* Lu<sub>2</sub>La<sub>2</sub>SiGeO (#107), 1/1 SL: HSE06 calculated bandgap energy 0.00 eV
* Au2NiRhO4 (R-3m), 2 + 2 superlattice: r2SCAN calculated bandgap energy 0.00 eV
* Hg<sub>2</sub>CuBSe<sub>4</sub> (#82): r²SCAN+D3(BJ) (remark: doubtful: the gap is so narrow that the bands may be crossed or inverted) calculated bandgap energy 0.08 eV
* Hf2Zr2C (P4/mmm), 1 + 1 superlattice: HSE03 calculated bandgap energy 0.00 eV
* Sn2SeS (P-1), 2 + 2 superlattice: rev-vdW-DF2 calculated bandgap energy 0.41 eV
* SmOBr (#129): HSE06+D3(BJ) (remark: doubtful) calculated bandgap energy 3.12 eV
* BiU<sub>2</sub>SbTe<sub>2</sub> (#115), 1/1 SL: HSE06 calculated bandgap energy 0.00 eV
* CuHg2GaSe4 (I-42m): GAM calculated bandgap energy 0.00 eV
* Bi<sub>2</sub>Zn<sub>2</sub>Ba (#139): HSE06 calculated bandgap energy 0.00 eV
* TaNaO<sub>3</sub> (#161): WC calculated bandgap energy 2.72 eV; vs measured: TaNaO3 (Pnma): band gap = 3.91 eV
* Ni<sub>4</sub>PdFe (#164), 2/2 SL: PBEsol calculated bandgap energy 0.00 eV
* TiZrO<sub>4</sub> (#51), 2/2 SL: RS-DDH calculated bandgap energy 3.81 eV; vs measured: TiZrO4 (alloy, Pbcn): band gap = 3.65 eV (diffuse reflectance at room temperature)
* WVB<sub>2</sub> (#44): rev-vdW-DF2 calculated bandgap energy 0.00 eV
* MoReS<sub>2</sub>SeTe (#156), 1/1 SL: LAK calculated bandgap energy 0.00 eV
* MnSeTe, sheet, two layers, turned 180°, Se over Se: HSE06 calculated bandgap energy 0.00 eV
* body-centered cubic Ag: PBEsol+D3 calculated bandgap energy 0.00 eV; vs measured: Ag (phase not stated): band gap = 0 eV (a metal, no gap)
* MgZnO2 (P4/nmm), 2 + 2 superlattice: PBEsol calculated bandgap energy 2.00 eV; vs measured: Mg0.5Zn0.5O (alloy): band gap = 4.5 eV (film)
* AlB2-type LuB2 (P6/mmm): HSE12s calculated bandgap energy 0.00 eV
* Ir<sub>2</sub>VSi<sub>3</sub> (#160): mBEEF calculated bandgap energy 0.00 eV
* scheelite-type WBaO<sub>4</sub>: r2SCAN calculated bandgap energy 5.14 eV
* SnGeTe<sub>2</sub>, 2D form, bilayer, one layer rotated by 180°, Sn directly above Ge: HSE06 calculated bandgap energy 0.00 eV
* Ga<sub>3</sub>BaGe (#107): optB88-vdW calculated bandgap energy 0.00 eV
* SrBaO<sub>4</sub> (#12), 1/1 SL: r2SCAN (remark: doubtful: the cells may differ in a second way, such as a distortion that only some of them made, so their differences needn't come from the stated change) calculated bandgap energy 2.98 eV
* rock-salt SnTe (Fm-3m): HSE06 calculated bandgap energy 0.23 eV; vs measured: band gap = 0.18 eV (rock salt)